Ga3P2As (P3m1), at 2 GPa by GGA-PBEsol (remark: without LO-TO splitting) => highest optical phonon frequency at Γ 376 cm-1
C15 YAl2, at 0.5 GPa by r²SCAN (remark: without LO-TO splitting) => highest optical phonon frequency at Γ 396 cm-1
Ni2WSn (Fm-3m) by SevenNet-l3i5 (machine-learned potential) (remark: without LO-TO splitting) => highest optical phonon frequency at Γ 166 cm-1
GaAlN2 (P3m1) by PET-MAD-S 1.6+D3(BJ) (machine-learned potential) (remark: without LO-TO splitting) => highest optical phonon frequency at Γ 720 cm-1
Pb2ZrTiO6 (Pmm2) by MACE-MPA-0 (machine-learned potential) (remark: doubtful: it relaxed to a cell whose proportions differ from the given one's by over 8%; without LO-TO splitting) => highest optical phonon frequency at Γ 739 cm-1
ScGaN2 (P4/mmm), on the lattice of ScInN2 by GGA-PBEsol (remark: without LO-TO splitting) => highest optical phonon frequency at Γ 440 cm-1
Na5LiS6 (Amm2) by GGA-PBE (remark: without LO-TO splitting) => highest optical phonon frequency at Γ 453 cm-1
GaSbP2 (P-4m2), on the lattice of GaAlP2 by PET-OMat-S (machine-learned potential) (remark: without LO-TO splitting) => highest optical phonon frequency at Γ 396 cm-1
Pt2LiZn (P4/mmm) by GGA-PBE (remark: without LO-TO splitting) => highest optical phonon frequency at Γ 442 cm-1
BaBi2 (Cmcm) by BLYP (remark: without LO-TO splitting) => highest optical phonon frequency at Γ 95 cm-1
MgZnW2O8 (P2) by PET-OMAD-S (machine-learned potential) (remark: without LO-TO splitting) => highest optical phonon frequency at Γ 887 cm-1
rock-salt InTe, -2% uniaxial strain along [001] by GGA-PBE (remark: without LO-TO splitting) => highest optical phonon frequency at Γ 100 cm-1
Cd5S3Se2 (R3m), +2% biaxial strain in the (0001) plane by GGA-PBEsol (remark: without LO-TO splitting) => highest optical phonon frequency at Γ 283 cm-1
wurtzite CdSe (P63mc), +2% uniaxial strain along [0001] by Stillinger-Weber (force field) (remark: without LO-TO splitting) => highest optical phonon frequency at Γ 257 cm-1
Hf3TiO8 (I-42m) by GGA-PBEsol (remark: without LO-TO splitting) => highest optical phonon frequency at Γ 737 cm-1
MgZnO2 (Pmma) by PBE+D3(BJ) (remark: without LO-TO splitting) => highest optical phonon frequency at Γ 546 cm-1
Na2TaVO6 (Fm-3m), at 12 GPa by GGA-PBEsol (remark: without LO-TO splitting) => highest optical phonon frequency at Γ 1021 cm-1
PbCdSTe (R3m) by PET-OMat-S (machine-learned potential) (remark: without LO-TO splitting) => highest optical phonon frequency at Γ 167 cm-1
delta-HfN by LDA (remark: without LO-TO splitting) => highest optical phonon frequency at Γ 522 cm-1
HfAg3 (Pm-3m) by GGA-PBE (remark: without LO-TO splitting) => highest optical phonon frequency at Γ 126 cm-1
rutile MgF2 (P42/mnm), +3% biaxial strain in the (001) plane, other dimensions held by GGA-PBE (remark: without LO-TO splitting) => highest optical phonon frequency at Γ 450 cm-1 [experiment: unstrained MgF2 (P42/mnm): highest zone-centre phonon 515 cm⁻¹ (polarized Raman scattering at room temperature)]
Ga2AlPAs2 (P3m1), +1.5% biaxial strain in the (11-20) plane, other dimensions held by r²SCAN (remark: without LO-TO splitting) => highest optical phonon frequency at Γ 402 cm-1
Ga4As3P (P-43m) by GGA-PBE (remark: without LO-TO splitting) => highest optical phonon frequency at Γ 323 cm-1
CaSe2 (I4/mmm), +1% uniaxial strain along [001] by rVV10 (remark: without LO-TO splitting) => highest optical phonon frequency at Γ 234 cm-1